Task: estimate the MACE-MPA-0 (machine-learned potential) result for NbYZn₂O₆ (space group Cc).
Answer: B0 112 GPa

Task: estimate the r2SCAN meta-GGA result for GaAl2B3P6 (space group P3m1).
Answer: cell volume per atom 15.9 Å^3/atom

Task: estimate the HSE06@PBE result for tungsten dioxide (space group P6₃/mmc).
Answer: calculated Eg (direct) 2.261 eV

Task: estimate the PET-OMAD-S (machine-learned potential) result for YVO4 (space group I41/amd).
Answer: cell volume per atom 13.1 Å^3/atom
In the lab, it shows a volume of 13.28 Å³/atom (diffraction).

Task: estimate the DFT (PBEsol) result for Ni₃Co₃Fe₂ (space group Pmmm).
Answer: mean density of states in a window of roughly ±0.2 eV centred on EF 0.865 states/eV per atom, spin polarization P close to the Fermi level -61.61 % and maximum site-projected spin moment 2.680 μB

Task: estimate the optB88-vdW result for a nanosheet of indium oxychloride (+2.4% biaxial strain in its plane).
Answer: ionization energy 8.01 eV

Q: What does DFT (PBE) give for Sn₆Ni₄Rb (space group Fddd)?
A: The cell volume per atom is 20.9 Å^3/atom.

Task: estimate the r2SCAN meta-GGA result for Ti₃ZrSi₈ (space group Amm2).
Answer: cell length a 7.176 Å, lattice constant b 3.574 Å, unit-cell edge length c 13.89 Å, density ρ 4.282 g/cm³, mean nearest-neighbor separation 2.503 Å and minimum first-shell distance around Si 2.359 Å

Task: estimate the DFT (PBE) result for CoMnC₂O₆ (space group R3̄) (-0.75% biaxial strain in the (0001) plane).
Answer: maximum site-projected spin moment 4.467 μB, elastic strain energy 1.144 meV per atom and mean biaxial stress (tension positive) -1.781 GPa

Q: What does DFT (PBE) give for Al₂PAs (space group P4̄m2)?
A: The cell volume per atom is 22.2 Å^3/atom.

Q: What does PET-MAD-S 1.6 (machine-learned potential) give for SnGeSi₈C₁₀ (space group R3m)?
A: The B0 is 197 GPa.

Task: estimate the PET-OMat-S+D3(BJ) (machine-learned potential) result for rhombohedral bismuth triselenide (space group R3̄m) (remark: without LO-TO splitting).
Answer: ω_max(Γ) 177 cm-1
Experimentally, Bi2Se3 (R-3m) has a highest zone-centre phonon of 174.5 cm⁻¹ (single crystal, Raman scattering).